DFT results

Co2Si (Pnma), interstitial N
functional: r2SCAN meta-GGA
binding energy of one added N atom: -1.25 eV
volume that one added N atom takes up: 8.7 Å³
change of the cell's net moment with one N atom added: 0.64 μB

Al₂O₃ (#9)
functional: G0W0@r2SCAN
calculated band gap by G0W0: 7.41 eV
expt.: Al2O3 (α, R-3c): band gap = 8.8 eV (300 K)

Ni₂Te₄Br (#63)
functional: r2SCAN+rVV10
bulk modulus: 33 GPa

InMnO₃ (#185)
functional: r2SCAN+U
density: 6.25 g/cm³
energy above competing phases: 0 meV/atom

Heusler MnNi₂Sb (#225)
functional: r2SCAN meta-GGA
energy of the cheapest swap of two unlike atoms: 0.72 eV

Sc5Sb4Se (Immm)
functional: r2SCAN meta-GGA
remark: 100% if the elements aren't told apart
share of the equilibrium shape on its main form of face: 67 %

GaZr₄N₂ (#63), compare: mixture
functional: LDA against the same mixture relaxed again
energy in LDA above the mixture of its competing phases: 21 meV per atom

Sr3Ga2O6 (P1)
functional: r2SCAN meta-GGA
formation energy: -2.63 eV/atom

Mo₂Nb₆Hf (#12), (223) surface plane
functional: r2SCAN meta-GGA
work function: 3.78 eV

SrV2O6 (Pnma), (001) surface
functional: r2SCAN meta-GGA
adsorption energy of H on an anion: -0.46 eV

NiSc₂As (#38)
functional: RPA on RPBE's orbitals, for r2SCAN+rVV10's lowest face
surface energy by the RPA: 1.37 J/m²

Cu₄Li₃ (#146)
functional: r2SCAN meta-GGA
bulk modulus: 67 GPa

AuTi₃N (#221)
functional: r2SCAN meta-GGA
volume: 13.9 Å³/atom

PtFe₈Nb₃ (#160)
functional: r2SCAN meta-GGA
shear modulus: 90 GPa
Young's modulus: 231 GPa

HgCs₂Te (#225), (100) surface plane
functional: r2SCAN+rVV10
surface energy: 0.36 J/m2

Ga₂PdEr (#63)
functional: r2SCAN meta-GGA
formation energy: -0.86 eV/atom

ZnCd₄O₅ (#160), silicon interstitial (Siᵢ)
functional: r2SCAN meta-GGA
remark: may include the filling of a band, for that concentration alone, with the framework broken
binding energy of one added Si atom: 3.87 eV

InBiO₄ (#65)
functional: r2SCAN meta-GGA
elongation of the equilibrium shape: 1.36
flatness of the equilibrium shape: 1.27
share of the equilibrium shape on its main form of face: 53 %
mean surface energy of the equilibrium shape: 0.849 J/m²
formation energy of a 5 nm particle: -1.201 eV per atom
sphericity of the equilibrium shape: 0.86

Ti₄Tl₂O₉ (#12)
functional: HSE06 hybrid DFT
calculated band gap: 3.95 eV

Ag₅Mg₂Li₂ (#2), neutral vacant magnesium site (Va_Mg), in the magnesium-rich limit
functional: r2SCAN meta-GGA
formation energy: 1.11 eV

In₂Ag₂Te₃S (#5)
functional: DD-RSH-CAM with spin-orbit coupling
calculated band gap: 1.17 eV

W₂Ba₃O₉ (#167)
functional: HSE06 hybrid DFT
volume: 15.0 Å³/atom
expt.: volume = 14.77 Å³/atom (diffraction)

SnMgY (#189)
functional: r2SCAN meta-GGA
formation energy: -0.61 eV/atom

TlPt (#194)
functional: r2SCAN+rVV10
formation energy: -0.17 eV/atom